Simulation summary

formula, space group, case, functional, remark, result, expt.
delafossite YCuO2, R-3m, -, PET-OMAD-S (machine-learned potential), -, directionally averaged lattice thermal conductivity κ_L at 300 K 17.65 W/(m K); κ_L perpendicular to c at 300 K 15.32 W/(m K); lattice thermal conductivity parallel to c (300 K) 22.30 W/(m K); isotropic average of the lattice thermal conductivity tensor at 300 K in the absence of isotopic disorder 17.80 W/(m K), -
CsIK₂O, P4/mmm, -, GGA-PBEsol, doubtful: the cell and its end members may not have kept one structure, formation energy referenced to the Pm3̄m phases of K₃OI and Cs₃OI 18.32 meV atom⁻¹, -
rubidium tellurite, P321, (0001) in-plane biaxial strain of -1.5%, PET-OMAD-S (machine-learned potential), without LO-TO splitting, highest Γ-point phonon frequency 739 cm-1, -
BeS₅Zn₄, I4̄m2, "+2.4% biaxial strain in (001), no Poisson relaxation", GGA-PBEsol, -, static dielectric constant κ 9.3, -
TaTiMoS6, P3m1, -, rVV10, -, elastic stiffness constant C33 52.58 GPa; elastic stiffness constant C44 10.10 GPa; VRH Poisson's ratio 0.274, -
B₂GaSb₃, Imm2, -, GGA-PBEsol, -, mean atomic volume 20.9 Å3/atom, -
PtS₆SnTi, R3, (0001) in-plane biaxial strain of -2.4%, rVV10, -, lowest Γ-point phonon frequency excluding acoustic modes (imaginary reported as negative) -62.78 cm-1, -
Bi2OS2, Ibam, +1.5% shear strain between [100] and [001], r2SCAN+D3(BJ), -, lowest Γ-point phonon frequency excluding acoustic modes (imaginary reported as negative) -60.85 cm-1; average high-frequency dielectric constant 11.72; zero-frequency electronic refractive index (directional average) 3.423, -
MgHfNi2, Immm, -, r²SCAN, -, mean atomic volume 14.6 Å3/atom, -
Ga₂PdRhTi₂, P6̄m2, -, r²SCAN, -, intrinsic resistivity at 300 K 29.8 micro-ohm cm, -
calcium hafnium oxide, Cmcm, -, GGA-PBEsol, -, mean atomic volume 12.3 Å3/atom, -
FNdS, Cmme, -, B1WC, -, max. atomic spin moment m_s 2.841 μ_B, -
AuSnTiZn, Pmmm, -, vdW-DF, -, electronic density of states near the Fermi level (within about 0.2 eV) 0.508 states/eV per atom; ⟨v_F⟩ 4.293 10⁵ m/s, -
CaGa₂O₇P₂, R32, -, SOGGA, -, average high-frequency dielectric constant 3.195; zero-frequency electronic refractive index (directional average) 1.788; extraordinary minus ordinary refractive index -0.075, -
Al₂GeMgN₄, I4̄2m, -, r²SCAN, doubtful, m_h* (harmonic average over directions) 0.739 m0, -
HfN₂OTi, I4mm, (110) in-plane biaxial strain of -0.8%, BLYP+U, -, static dielectric constant κ 23.4, -
LuN₆Y₅, C2/m, -, GGA-PBEsol, -, ΔE_f -1.86 eV per atom, -
magnesium carbodiimide, R3̄m, -, r2SCAN0, -, theoretical minimum direct band gap 6.944 eV, -
Sr3STe2, I4/mmm, -, GGA-PBEsol, -, incompressibility 39 GPa, -
strontium metatantalate, C2/m, -, GGA-PBEsol, -, relative energy vs. the P4/mmm polymorph 39.21 meV atom⁻¹, -
As₄B₄InN, R3m, "+2.4% biaxial strain in (101̄0), no Poisson relaxation", MACE-MPA-0 (machine-learned potential), -, energy relative to the unstrained structure 13.50 meV atom⁻¹; ⟨σ_∥⟩ (tension positive) 5.793 GPa, -
barium molybdate(VI), Cmcm, -, LDA, -, incompressibility 47 GPa, "BaMoO4 (scheelite, I41/a): bulk modulus = 56 GPa (high-pressure synchrotron powder X-ray diffraction)"
CuHfInIr, F4̄3m, -, PET-OMAD-S (machine-learned potential), -, incompressibility 167 GPa, -
B₄TaV, P6/mmm, -, PET-MAD-S 1.6 (machine-learned potential), -, ΔE_f -0.75 eV per atom, -
MnTi₂V₃, R3̄m, -, RPA@r2SCAN, -, ΔE_f -0.09 eV per atom, -
MgB2O4, C2/c, -, HSE06+BSE, -, binding energy E_b of the lowest-energy direct exciton 0.821 eV; photon energy of the first optically allowed exciton resonance 8.174 eV; real part of the complex refractive index at 589 nm with excitonic effects 1.741, "MgB2O4 (phase not stated): refractive index = 1.66 (at 589 nm, greatest principal value)"
AlAs₄Y₃, R3m, -, GGA-PBEsol, without LO-TO splitting, highest Γ-point phonon frequency 338 cm-1, -
Ba₂O₃Sr, Immm, "ε_[010] = -3%, uniaxial", r²SCAN, -, mean atomic volume 19.6 Å3/atom, -
Cd₆SSe₃Te₂, C2, -, HSE, -, ΔE_f -0.70 eV per atom, -
Nb₂Ta, Cmcm, -, PET-OMAD-S (machine-learned potential), -, lowest Γ-point phonon frequency excluding acoustic modes (imaginary reported as negative) 76.60 cm-1, -
α-AgGaO2, R-3m, +4.5% shear strain between [11-20] and [0001], GGA-PBEsol, -, energy relative to the unstrained structure 1.246 meV atom⁻¹; τ_shear 0.750 GPa, -
CGeSi₃Sn₅, Cm, -, HSE, -, ΔE_f 0.35 eV per atom, -